PBE+D3(BJ) gives AlB5N3P3 in Amm2 a cell volume per atom of 12.5 Å^3/atom.
DFT (LDA) predicts that β-Ge3N4 (+2.25% axial strain in the [1-100] direction) has a cell volume per atom of 12.6 Å^3/atom.
PET-MAD-S 1.6 (machine-learned potential) predicts that GeSc2Se2Te2 in Imm2 (at 2 GPa) has a cell volume per atom of 25.6 Å^3/atom.
PBE+D3(BJ) gives trigonal Te in P3_121, no. 152 a cell volume per atom of 32.1 Å^3/atom. In the lab, it shows a volume of 33.94 Å³/atom (diffraction).
DFT-PBE gives AlB2-type B2V in P6/mmm, no. 191 (-2% (0001) biaxial strain) a cell volume per atom of 7.6 Å^3/atom. In experiments on unstrained B2V (P6/mmm), the volume is 7.82 Å³/atom (diffraction).
DFT-PBE gives O4TiZr in Pmn2_1, no. 31 a cell volume per atom of 19.3 Å^3/atom.
rev-vdW-DF2 predicts that NbS4W in Cm, no. 8 (-4.5% axial strain in the [010] direction) has a cell volume per atom of 17.8 Å^3/atom.
PET-OMat-S (machine-learned potential) gives CdS2Zn in P3m1, no. 156 (-1.2% (10-10) biaxial strain) a cell volume per atom of 22.8 Å^3/atom.